DFT results

Compound; Space group; System; measured; Functional; Remark; Result
tetragonal Ba2MgF6; I4/mmm, No. 139; -; -; mBJ; doubtful; reciprocal of the direction-averaged inverse hole effective mass 3.640 m₀
LaAuCu4; F-43m; -; -; GGA-PBEsol; -; ρ(300 K) 23 μΩ·cm
CdHgSeTe; R3m; +3% biaxial strain in the (0001) plane, other dimensions held; -; GGA-PBEsol; -; "energy relative to the unstrained structure 17.21 meV/atom; half-trace of the in-plane stress tensor (compression negative) 2.731 GPa"
orthorhombic HfZrSi2; Amm2, No. 38; -; -; GGA-PBEsol; without LO-TO splitting; highest optical phonon frequency at Γ 412 1/cm
orthorhombic AgCu; Pmma, No. 51; -; -; SCAN; -; "N(E) within ~0.2 eV of E_F 0.304 states/eV per atom; average v_F 10.57 10⁵ m/s"
trigonal BaSbBiO6; P312, No. 149; -; -; GGA-PBEsol; -; electron band mass 0.48 m₀
hexagonal TiHf4AlC2; P-6m2, No. 187; -; -; optB86b-vdW; -; N(E) within ~0.2 eV of E_F 0.413 states/eV per atom
La3AgN3; P4/mmm; -; -; GGA-PBEsol; -; calculated bandgap energy 0.0 eV
monoclinic Sr2ZrTiO6; C2/m, No. 12; -1.6% biaxial strain in the (001) plane; -; rMS-RPBEl; -; V/N 13 Å³ per atom
orthorhombic Sc7GaN8; Cmmm, No. 65; -; -; r²SCAN+rVV10; -; E_form -2.0 eV per atom
orthorhombic TaSbV2O10; Amm2, No. 38; -; -; PET-OMat-S (machine-learned potential); -; V/N 16 Å³ per atom
rhombohedral LiCO3; R-3c, No. 167; -; -; r²SCAN; -; E_form -1.4 eV per atom
tetragonal SnGe6Si; I-4, No. 82; +3% biaxial strain in the (001) plane; -; GGA-PBEsol; without LO-TO splitting; highest optical phonon frequency at Γ 342 1/cm
rhombohedral La2GaFeO6; R-3, No. 148; -; -; GGA-PBEsol; "not the ground state; doubtful"; reciprocal of the direction-averaged inverse hole effective mass 1.077 m₀
rhombohedral In2Al3As2Sb3; R3m, No. 160; -4.5% biaxial strain in the (0001) plane, other dimensions held; -; r²SCAN; -; calculated bandgap energy 0.9 eV
trigonal Na2CdSTe; P3m1, No. 156; -; -; r²SCAN; -; E_form -1.0 eV per atom
tetragonal SrIrRhB2; I-4m2, No. 119; -; -; vdW-DF3-opt2; -; V/N 16 Å³ per atom
monoclinic Cu4Hg2SiGeS8; Pm, No. 6; +0.5% uniaxial strain along [100]; -; r²SCAN; -; lowest zone-center optical phonon frequency (negative if imaginary) 33.16 1/cm
hexagonal Ta4TiN5; P-6m2, No. 187; -; -; LDA; -; calculated bandgap energy 0.0 eV
trigonal Cd3Hg2ZnS6; P3m1, No. 156; -; -; LDA; doubtful: the gap is so narrow that the bands may be inverted; electron band mass 0.05 m₀
orthorhombic Si3C; Pmn21, No. 31; -0.5% biaxial strain in the (100) plane; -; GFN1-xTB (tight binding); -; "N(E) within ~0.2 eV of E_F 0.044 states/eV per atom; energy relative to the unstrained structure 0.611 meV/atom; half-trace of the in-plane stress tensor (compression negative) -1.337 GPa"
trigonal Hg2Cd4SeTe5; P3m1, No. 156; -; -; HSE06; -; calculated minimum direct band gap 0.408 eV
PbZn2Te3; Imm2; -; -; GAM; -; "lowest zone-center optical phonon frequency (negative if imaginary) 29.21 1/cm; direction-averaged optical dielectric constant 9.194; long-wavelength index of refraction (isotropic average) 3.032"
Sc2TeS; P63/mmc; on the lattice of Y2TeS; -; GGA-PBEsol; doubtful; ρ(300 K) 60 μΩ·cm
tetragonal RhCuAl2; P4/mmm, No. 123; -; -; GAM; -; "N(E) within ~0.2 eV of E_F 0.338 states/eV per atom; average v_F 6.408 10⁵ m/s"
tetragonal Hf2AuCu; P4/mmm, No. 123; -; -; GGA-PBEsol; -; K_0 152 GPa
tetragonal CdIn2SnN4; I-42m, No. 121; -; -; r²SCAN; -; "D_calc 6.875 g/cm3; average distance from each atom to its closest neighbor 2.118 Å; cell parameter a 5.039 Å; lattice parameter c 9.832 Å; Sn-site bond length averaged over the 4 nearest neighbours 2.070 Å"
tetragonal LuTi2Ga4; I4/mmm, No. 139; -; -; PET-OMAD-S (machine-learned potential); -; V/N 17 Å³ per atom
foordite SnNb2O6; -; -1.2% uniaxial strain along [100]; -; SevenNet-0 (machine-learned potential); -; "energy relative to the unstrained structure 0.602 meV/atom; σ (uniaxial, tension positive) -1.224 GPa"
orthorhombic Pt2AlGe; Pmc21, No. 26; -; -; PET-OMAD-S (machine-learned potential); -; K_0 157 GPa
orthorhombic ZnTiO3; Pnma, No. 62; on the lattice of ZnZrO3; -; r²SCAN; -; "average distance from each atom to its closest neighbor 1.970 Å; Ti-site bond length averaged over the 6 nearest neighbours 2.024 Å"
tetragonal GdVO4; P4/nbm, No. 125; -3% uniaxial strain along [110]; unstrained GdVO4 (I41/a): highest zone-centre phonon = 830 cm⁻¹ (Raman); HSE06; without LO-TO splitting; highest optical phonon frequency at Γ 854 1/cm